Measurements on unstrained Ag3AsO4 (P-43n) find a volume of 14.31 Å³/atom (diffraction). We ran r²SCAN on Ag3AsO4 [P-43n] (-2% biaxial strain in the (001) plane) and found that its V/N is 14 Å³ per atom.
When Be2GeSiAs4 [P1] is calculated with r²SCAN, the V/N is 19 Å³ per atom.
We ran GGA-PBEsol on Sn₄Mn₄YLa₂ [Immm] (at a pressure of 2 GPa) (remark: not the ground state) and found that its V/N is 21 Å³ per atom.
When IBr₃ [P-1] is calculated with r2SCAN+D3(BJ), the V/N is 35 Å³ per atom.
When ZnZr₂N [Cmcm] is calculated with N12, the V/N is 15 Å³ per atom.
When Al₃InSTe₅ [Cm] is calculated with BEEF-vdW, the V/N is 33 Å³ per atom.
We ran MACE-MPA-0 (machine-learned potential) on Sc₂LaSi₄ [Immm] ((001) in-plane biaxial strain of -0.5%) and found that its V/N is 19 Å³ per atom.
When MgMo5Te8 [F-43m] is calculated with GGA-PBEsol, the V/N is 26 Å³ per atom.
When Au3AgSn3 [Cm] (+0.5% biaxial strain in the (100) plane) is calculated with r²SCAN, the V/N is 22 Å³ per atom.
We ran GGA-PBEsol on VWCN [P3m1] (-1.6% uniaxial strain along [1-100]) and found that its V/N is 9 Å³ per atom.
When V3Al2C2N3 [R3m] (-2% biaxial strain in the (10-10) plane) is calculated with GGA-PBEsol, the V/N is 8 Å³ per atom.
We ran HSE on Ir₆AgPt [P4/mmm] and found that its V/N is 14 Å³ per atom.
We ran SevenNet-0 (machine-learned potential) on TiVO4 [P212121] and found that its V/N is 11 Å³ per atom.
When NS₂ [P4₂nm] (at a pressure of 2 GPa) is calculated with rev-vdW-DF2, the V/N is 18 Å³ per atom.
When Co3Ta (Pm-3m) is measured, the volume is 12.36 Å³/atom (diffraction). When Co₃Ta [P6₃/mmc] is calculated with HISS, the V/N is 11 Å³ per atom.
We ran GGA-PBEsol on Ni3AgSn2Sb [Cm] (-1.5% biaxial strain in the (100) plane) and found that its V/N is 17 Å³ per atom.
When TiMo2SnS8 [P2/m] (at 4 GPa) is calculated with rev-vdW-DF2, the V/N is 18 Å³ per atom.
Measurements on unstrained MgSiP2 (I-42d) find a volume of 20.65 Å³/atom (diffraction). We ran PET-OMat-S (machine-learned potential) on chalcopyrite magnesium silicon phosphide (uniaxially strained by -1.5% along [110]) and found that its V/N is 21 Å³ per atom.
As measured, GeF4 (I-43m) at ambient pressure has a volume of 16.50 Å³/atom (diffraction). When GeF4 [I-43m] (at 3 GPa) is calculated with r2SCAN+D3(BJ) (remark: doubtful: two programs disagree under rev-vdW-DF2), the V/N is 13 Å³ per atom.
When Ti4PtNiAl6 [Imm2] is calculated with GGA-PBEsol, the V/N is 15 Å³ per atom.
When unstrained MgB4 (Pnma) is measured, the volume is 9.04 Å³/atom (diffraction). We ran GGA-PBEsol on MgB₄ (magnesium tetraboride) [Pnma] ((001) in-plane biaxial strain of +2.4%) and found that its V/N is 9 Å³ per atom.
When C16H8F6O6S2 (P-1) at ambient pressure is measured, the volume is 11.34 Å³/atom (100 K, diffraction). When C₁₆H₈F₆O₆S₂ [P-1] (at a pressure of 1 GPa) is calculated with HSE06+D3, the V/N is 11 Å³ per atom.
In experiments on SnSe (Fm-3m), the volume is 27.27 Å³/atom (diffraction). When SnSe [I4/m] is calculated with HSE, the V/N is 35 Å³ per atom.
When Au₄Pd₃La₂ [Fmmm] ((100) in-plane biaxial strain of -2%) is calculated with r²SCAN, the V/N is 20 Å³ per atom.
We ran SevenNet-0 (machine-learned potential) on Co₃Fe₄ [I4/mmm] (at a pressure of 16 GPa) and found that its V/N is 10 Å³ per atom.
We ran r2SCAN+D3(BJ)-ATM on Sc3Ga2Al2N7 [R3m] (-1.2% uniaxial strain along [11-20]) and found that its V/N is 10 Å³ per atom.
Experiment gives C14H8Se2 (P21/c) a volume of 12.07 Å³/atom (298 K, diffraction). We ran HSE06+D3(BJ) on C₁₄H₈Se₂ [P2₁/c] and found that its V/N is 11 Å³ per atom.
In the lab, CaO (Fm-3m) shows a volume of 13.95 Å³/atom (298 K, diffraction). We ran rev-vdW-DF2 on rock-salt CaO [Fm-3m] and found that its V/N is 14 Å³ per atom.
When CoCdCsH₆ [P312] is calculated with AM05, the V/N is 14 Å³ per atom.
When ordered Mg₀.₅Cd₀.₅O [P4/nmm] is calculated with SevenNet-l3i5 (machine-learned potential), the V/N is 12 Å³ per atom.
In the lab, ULi4K2O6 (P-3m1) shows a volume of 13.64 Å³/atom (diffraction). When ULi₄K₂O₆ [P-3m1] is calculated with GAM, the V/N is 14 Å³ per atom.
When HgBr3 [C2] is calculated with r²SCAN (remark: doubtful: it relaxed to a cell whose proportions differ from the given one's by over 8%), the V/N is 35 Å³ per atom.